[GGA-PBEsol] Cu₂InAlO₄ (space group C2/m): length of lattice vector a = 11.52 Å, lattice constant b = 3.053 Å, lattice parameter c = 5.425 Å, mass per unit volume = 5.855 g/cm³, average nearest-neighbor distance = 1.886 Å, ∠(a, c) of the conventional cell = 98.25 °
[GGA-PBEsol] Hf4CN3 (space group Cmmm), -3% uniaxial strain along [100]: length of lattice vector a = 6.201 Å, lattice constant b = 9.060 Å, lattice parameter c = 3.237 Å, mass per unit volume = 14.02 g/cm³, average nearest-neighbor distance = 2.240 Å, shortest Hf nearest-neighbour distance = 2.235 Å
[GGA-PBE] Mn₂NCl (space group P3m1): length of lattice vector a = 3.173 Å, lattice parameter c = 6.115 Å, mass per unit volume = 4.962 g/cm³, average nearest-neighbor distance = 1.997 Å, shortest Cl nearest-neighbour distance = 2.446 Å, maximum first-shell Cl–neighbour separation r_max = 2.485 Å
[PBE+U] Cs₂CoC₂O₆ (space group Fdd2): length of lattice vector a = 12.45 Å, lattice constant b = 18.21 Å, lattice parameter c = 7.327 Å
[GGA-PBEsol] TaN (space group P-62m), -2% biaxial strain in the (0001) plane: length of lattice vector a = 5.081 Å, lattice parameter c = 2.929 Å, mass per unit volume = 14.84 g/cm³, average nearest-neighbor distance = 2.055 Å, shortest N nearest-neighbour distance = 2.014 Å, maximum first-shell N–neighbour separation r_max = 2.138 Å [experiment: unstrained TaN (hexagonal, P-62m): density = 14.36 g/cm³ (theoretical (X-ray) density); unstrained TaN (ε, hexagonal, P-62m): a = 5.191, c = 2.906 Å]
[GGA-PBEsol] GaSe, sheet: length of lattice vector a = 3.739 Å, average nearest-neighbor distance = 2.445 Å, thickness excluding van der Waals radii = 4.785 Å
[GGA-PBEsol] Ga₃AlB₂N₆ (space group Cm), pressurized to 12 GPa: length of lattice vector a = 10.92 Å, lattice constant b = 2.921 Å, lattice parameter c = 6.921 Å, mass per unit volume = 5.335 g/cm³, average nearest-neighbor distance = 1.681 Å, shortest N nearest-neighbour distance = 1.529 Å
[GGA-PBE] In₈N₇As (space group Cm), (100) plane strained biaxially by +2%: length of lattice vector a = 24.54 Å, lattice constant b = 3.701 Å, lattice parameter c = 6.531 Å, mass per unit volume = 6.336 g/cm³, average nearest-neighbor distance = 2.223 Å, shortest As nearest-neighbour distance = 2.543 Å
[GGA-PBEsol] SrSn₂As₂ (space group R3̄m), (0001) plane strained biaxially by +1.6%: length of lattice vector a = 4.287 Å, lattice parameter c = 26.00 Å, mass per unit volume = 5.716 g/cm³, average nearest-neighbor distance = 2.875 Å, shortest Sn nearest-neighbour distance = 2.812 Å, maximum first-shell Sn–neighbour separation r_max = 2.812 Å [experiment: unstrained SrSn2As2 (R-3m): a = 4.201, c = 26.715 Å (295 K, powder X-ray diffraction)]
[GGA-PBEsol] ordered In₀.₈Ga₀.₂P (space group Imm2): length of lattice vector a = 4.091 Å, lattice constant b = 20.48 Å, lattice parameter c = 5.790 Å, mass per unit volume = 4.682 g/cm³, average nearest-neighbor distance = 2.470 Å, shortest In nearest-neighbour distance = 2.528 Å
[PBE+D3(BJ)] ordered HfS₀.₄Se₁.₆ (space group P3m1): length of lattice vector a = 3.694 Å, lattice parameter c = 30.07 Å, mass per unit volume = 7.423 g/cm³, average nearest-neighbor distance = 2.632 Å
[r²SCAN+D3(BJ)] Sn3PtS6Se2 (space group Cm), at 3 GPa: length of lattice vector a = 22.83 Å, lattice constant b = 3.642 Å, lattice parameter c = 6.295 Å, mass per unit volume = 5.939 g/cm³, average nearest-neighbor distance = 2.503 Å, shortest Sn nearest-neighbour distance = 2.533 Å